First-principles data

Ag1 Cs1 F3 (I4/mcm); DFT (r2SCAN); mean atomic volume: 17.5 Å3/atom [expt.: volume = 17.94 Å³/atom (diffraction)]
Cd4 O1 S3 (P-43m); PBE+D3(BJ); mean atomic volume: 22.8 Å3/atom
Cl1 F1 Na2 (P4/mmm); MACE-MPA-0 (machine-learned potential); mean atomic volume: 19.1 Å3/atom
TiSi (Cmmm); SevenNet-l3i5 (machine-learned potential); mean atomic volume: 14.7 Å3/atom
Hg7Se2Te5 (Cm); Stillinger-Weber (force field); mean atomic volume: 32.0 Å3/atom
CsZnBr3 (P63/mmc); DFT (PBEsol); mean atomic volume: 30.8 Å3/atom
RuCuAl4 (R-3m); PET-OMat-S (machine-learned potential); mean atomic volume: 16.6 Å3/atom
Mo1 O12 Re3 (P4/mmm); DFT (PBE); mean atomic volume: 13.7 Å3/atom